DFT results

According to DFT (r2SCAN), Ce2Fe4SiP3 (space group P4mm) (remark: the magnetic order is undecided) has a magnetic moment of 0.11 μB/atom.
At the hybrid DFT (HSE06) level, trigonal K2GeF6 shows a volume of 14.7 Å³/atom. Measurements on K2GeF6 (P-3m1) find a volume of 14.13 Å³/atom (diffraction).
According to HSE06 under pressure (with r2SCAN's cells and pressures), LiAuCl2 (space group R-3m) has a least direct HSE06 gap's slope with the logarithm of the volume of 1.73 eV.
At the DFT (r2SCAN) level, Hf3WCo2 (space group P4/mmm) shows a theoretical band gap of 0.00 eV.
According to r2SCAN+rVV10, PdBrCl (space group P2_1) has a volume of 23.6 Å³/atom.
According to DFT (r2SCAN), L12 NbCo3 (space group Pm-3m) has a bulk modulus of 236 GPa.
At the r2SCAN+D4 level, P8S19 (space group R3) shows a magnetic moment of 0.00 μB/atom.
At the hybrid DFT (HSE06) level, LiGaTe2 (space group P-42c) shows a theoretical least direct gap of 1.69 eV. When LiGaTe2 (chalcopyrite, I-42d) is measured, the band gap is 2.31 eV.